First-principles data

* WC-type HfN: AM05 calculated energy band gap 0.00 eV; vs observed: HfN (Fm-3m): band gap = 0 eV (a metal, no gap)
* NiTaNbMo3 (Cmm2), on the lattice of TiTaNbMo3: revPBE DOS within ~0.2 eV of EF 0.787 states/eV per atom
* rhombohedral TiBi2AlO6 (R-3): PET-OMat-S (machine-learned potential) volume per atom 11.9 Å^3/atom
* tetragonal La2ScAlO6 (P4/mmm): DFT (PBE) formation energy -3.28 eV/atom
* TaCuBr2F (Pmmm): r2SCAN meta-GGA mass density 6.250 g/cm3, average nearest-neighbour interatomic distance 2.484 Å, cell length a 3.144 Å, lattice constant b 4.085 Å, average distance from the Ta site to its 2 nearest neighbors 2.043 Å
* rhombohedral Bi2AlFeO6 (R3): WC (remark: not the ground state; doubtful) direction-averaged hole mass mh (harmonic mean) 4.117 m0
* ReSSe (P63mc): DFT (PBEsol) DOS within ~0.2 eV of EF 0.746 states/eV per atom
* trigonal GaAlSb2 (P3m1): revPBE volume per atom 30.7 Å^3/atom